DFT results

DD-r2SCANH predicts that C14H14N4O4 (space group P-1) ((001) plane strained biaxially by -1.5%) has a calculated direct gap Eg,dir of 4.926 eV.
HSE06 gives Cs3H2F (space group Immm) a calculated E_gap of 3.81 eV.
GW (G0W0 from r2SCAN) gives NaAgTa2N4 (space group C2) (C2 configuration) a calculated E_gap of 2.62 eV.
r2SCAN gives Lu3InC (space group Pm-3m) a DOS near EF (about ±0.2 eV) of 0.095 states/eV per atom.
PBEsol predicts that Co4Pd5Ni (space group P2/m) has a formation enthalpy of 0.07 eV atom⁻¹.
r2SCAN+rVV10 gives MnVSe3 (space group P21/m) (remark: doubtful: the gap is so narrow that the bands may be crossed or inverted) a calculated direct gap Eg,dir of 0.095 eV.
PBEsol predicts that Fe3Pt2Ni (space group C2/m) (at a pressure of 9 GPa) has a volume of 12.2 Å3/atom.
SCAN predicts that Sr3Ga3Ge2TaO14 (space group P321) (remark: doubtful) has a directionally averaged hole effective mass (harmonic mean) of 3.304 m0.
LDA gives Ta3W3Mo2 (space group Cmm2) a volume of 15.9 Å3/atom.
r2SCAN+rVV10 gives CTe2 (space group Pa-3) a directionally averaged hole effective mass (harmonic mean) of 0.673 m0.
WC predicts that cubic KNbO3 has a me* of 0.38 m0.
In the lab, unstrained MnO (Fm-3m) shows a volume of 10.99 Å³/atom (diffraction). rigid-ion Morse (force field) predicts that MnO (space group R-3m) (-3.6% biaxial strain in the (0001) plane) has a volume of 10.4 Å3/atom.
TASK predicts that RbAgC2N2 (space group R-3m) has a directionally averaged hole effective mass (harmonic mean) of 4.734 m0 and a median photon energy of the optical transitions of 10.57 eV.
LDA gives PbSiGe2 (space group Pmm2) ((001) plane strained biaxially by +1.5%) a DOS near EF (about ±0.2 eV) of 0.135 states/eV per atom.
r2SCAN gives NiInSn (space group P4mm) (at 4 GPa) a cell parameter a of 3.101 Å, a lattice parameter c of 11.49 Å, a crystallographic density Dx of 8.780 g cm⁻³, a mean nearest-neighbour (NN) spacing of 2.760 Å and a mean distance between the nickel site and the 12 closest atoms of 2.827 Å.
TM gives SrMnSeO6 (space group P312) a volume of 12.6 Å3/atom.
PBEsol gives CdInSbSe (space group R3m) a calculated E_gap of 0.00 eV.
PBEsol gives RhCo3Ag3Pt (space group P-4m2) a R(589 nm) of 69.93 %, an index of refraction at 589 nm of 2.101, an absorption index k at 589 nm of 4.282, an index of refraction at 193 nm of 1.145 and an absorption index k at 193 nm of 1.515.
r2SCAN predicts that Pd2AuAgSn4 (space group P-3m1) (in the unit cell of Pd2AuCuSn4) has a DOS near EF (about ±0.2 eV) of 0.351 states/eV per atom.
GW (G0W0 from PBE) gives Rb2NaNF6 (space group Fm-3m) a calculated direct gap Eg,dir of 5.718 eV.
LDA predicts that 1T-SnSe2 (space group P-3m1) has a directionally averaged hole effective mass (harmonic mean) of 0.417 m0.
rigid-ion Morse (force field) predicts that Ba2SnTiO6 (space group Fm-3m) (-1.5% uniaxial strain along [110]) has a volume of 13.3 Å3/atom.
BEEF-vdW predicts that MnGaAl (space group P42/mmc) has an isotropic aggregate VS of 3.591 km s⁻¹ and an elastic-constant Debye temperature TD of 467.6 K.
vdW-DF3-opt1 predicts that Sr3Zn6Ga3PbGe2 (space group Fmm2) (remark: doubtful: it includes the strain energy of another functional's geometry) has a formation enthalpy of -0.38 eV atom⁻¹.
HISS gives Fe5Pd (space group P-3m1) a net magnetization of 2.50 μB per atom.
PBEsol predicts that ordered In0.2Sc0.8N (space group I4/m) ((001) plane strained biaxially by +1.5%) has a volume of 11.7 Å3/atom.
Experimentally, CoGeO3 (C2/c) has an ordered moment of 4.39 μB (single crystal, for Co, 3 K, single-crystal neutron diffraction). vdW-DF-cx gives CoGeO3 (space group Cmcm) (remark: not the ground state) a DOS near EF (about ±0.2 eV) of 0.507 states/eV per atom, an electron spin polarization in an energy window around EF of -100 % and a largest atomic spin magnetic moment of 2.545 μB.
rVV10 predicts that C10H6Cl2CuI4N2 (space group P-1) has a formation enthalpy of -0.11 eV atom⁻¹.
PBEsol predicts that CsTiI3 (space group P63/mmc) has a cell parameter a of 8.196 Å, a lattice parameter c of 6.289 Å, a crystallographic density Dx of 5.097 g cm⁻³, a mean nearest-neighbour (NN) spacing of 3.056 Å, a minimum distance from Cs to its nearest neighbors of 3.939 Å and a maximum distance from Cs to its first-shell neighbors of 4.098 Å.
rVV10 predicts that Ti3Mo (space group Immm) has a DOS near EF (about ±0.2 eV) of 1.340 states/eV per atom and a ⟨vF⟩ of 2.661 10⁵ m/s.
SCAN predicts that Ti2Ir3Ru3 (space group P-3m1) (remark: doubtful: it includes the strain energy of another functional's geometry) has a formation enthalpy of -0.54 eV atom⁻¹.
TASK predicts that B2PN (space group I-42d) (remark: doubtful) has a me* of 0.35 m0.